First-principles data

Crystal; Symmetry; Case; Theory; Remark; Result; lab value
TaIr2B4; Immm, no. 71; -; DFT (r2SCAN); -; "D_calc 14.88 g/cm³; nearest-neighbor distance averaged over all atoms 2.026 Å; cell parameter a 3.213 Å; cell length b 3.298 Å; cell length c 12.82 Å; average of the 7 shortest interatomic distances from the Ir site 2.282 Å"; -
In5N2P2As; Imm2, no. 44; -; hybrid DFT (HSE06); -; calculated band gap 0.29 eV; -
ZnAg; R-3m, no. 166; -; DFT (PBEsol); -; "DOS near EF (about ±0.2 eV) 0.279 states/eV per atom; avg. Fermi velocity vF 11.95 10⁵ m/s; intraband plasma frequency ωp (isotropic average) 8.866 eV; Drude ħω_p (ab-plane component) 8.570 eV; intraband plasma energy for polarisation parallel to the c axis 9.429 eV; orientationally averaged ρλ figure of merit 8.462 10⁻¹⁶ Ω m²"; -
Zr3TiN2; Amm2; -; TPSS; -; calculated band gap 0.00 eV; -
CaO4Br2; Ccce, no. 68; -; MACE-MPA-0+D3(BJ) (machine-learned potential); -; minimum optical phonon frequency ω_min at the Γ point (imaginary modes negative) 71.70 1/cm; -
TiFeO3; Amm2, no. 38; -; CHGNet 0.3.0 (machine-learned potential); -; atomic volume 12.2 Å³ per atom; TiFeO3 (R-3): volume = 10.53 Å³/atom (diffraction)
indium monosulfide (InS); Pnnm, no. 58; under biaxial strain of -0.5% in the (100) plane; DFT (PBEsol); -; "E_strained − E_unstrained 0.221 meV/atom; mean in-plane stress (negative in compression) -0.305 GPa"; -
YCu2Al3; P6/mmm, no. 191; +1.5% shear, axes [0001] and [11-20]; r²SCAN+SOC; -; "DOS near EF (about ±0.2 eV) 0.234 states/eV per atom; E_strained − E_unstrained 1.008 meV/atom; τ_shear 1.311 GPa"; -
ThOHCl; R-3m, no. 166; -; r²SCAN+D3(BJ); doubtful: two programs disagree under rVV10; electron band mass 3.87 m_e; -
VSn2Se4Te2; C2/m, no. 12; -; r²SCAN+rVV10; not the ground state; magnetic moment per atom 0.20 μ_B/atom; -
FrCs4HBr4; I4/m, no. 87; under uniaxial strain of -1.5% in the [100] direction; hybrid DFT (HSE06); -; calculated band gap 3.82 eV; -
MoWAl; Cmcm, no. 63; -; hybrid DFT (HSE06); -; calculated band gap 0.00 eV; -
Ta4NbMoC3; P3m1, no. 156; -; DFT (r2SCAN); -; "cell parameter a 3.107 Å; cell length c 14.68 Å; D_calc 12.84 g/cm³; nearest-neighbor distance averaged over all atoms 2.172 Å"; -
barium disilicide (BaSi2); P6/mmm, no. 191; -3% (11-20) biaxial strain, out-of-plane dimension fixed; DFT (r2SCAN); without LO-TO splitting; ω_max(Γ) 466 1/cm; BaSi2 (orthorhombic, Pnma): highest zone-centre phonon = 486 cm⁻¹ (film, Raman microscopy)
NaCdP; P63/mmc, no. 194; -; DFT (PBEsol); without LO-TO splitting; ω_max(Γ) 287 1/cm; -
CaLaZn3In; P3m1, no. 156; cell parameters taken from BaLaZn3In; DFT (r2SCAN); -; minimum optical phonon frequency ω_min at the Γ point (imaginary modes negative) 47.65 1/cm; -
HfSiCSn; R3m; on the lattice of GeSiCSn; PET-OMat-S (machine-learned potential); without LO-TO splitting; ω_max(Γ) 737 1/cm; -
GeSi2C3; Cm, no. 8; +2% (001) biaxial strain, out-of-plane dimension fixed; vdW-DF2; -; "E_strained − E_unstrained 11.82 meV/atom; mean in-plane stress (negative in compression) 7.606 GPa"; -
MoPtAl2; P4/mmm, no. 123; -; DFT (PBEsol); -; "minimum optical phonon frequency ω_min at the Γ point (imaginary modes negative) 110.8 1/cm; phonon contribution to the basal-plane electrical resistivity at room temperature 21.57 uOhm cm; phonon-limited electrical resistivity ρc at room temperature 27.81 uOhm cm; λe-ph 0.449; electron mean free path λ (300 K) 6.718 nm"; -
RbScTe2; P63/mmc, no. 194; under biaxial strain of +1.6% in the (0001) plane; DFT (LDA); -; "E_strained − E_unstrained 2.791 meV/atom; mean in-plane stress (negative in compression) 1.019 GPa"; -
Ag2HgCl3I; P1; -; DFT (PBEsol); -; atomic volume 29.8 Å³ per atom; -
Zn2Hg2Se2STe; Pm, no. 6; -; DFT (r2SCAN); -; "mean bond length at the Hg site for 4-fold coordination 2.690 Å; mean bond length at the Zn site for 4-fold coordination 2.485 Å"; -
InScCu2O2Te2; P4mm, no. 99; at a pressure of 5 GPa; DFT (PBEsol); -; DOS near EF (about ±0.2 eV) 0.215 states/eV per atom; -
chalcopyrite cadmium silicon arsenide; I-42d, no. 122; +2% (100) biaxial strain, out-of-plane dimension fixed; DFT (PBEsol); -; calculated band gap 0.36 eV; unstrained CdSiAs2 (chalcopyrite, I-42d): band gap = 1.55 eV (at Γ)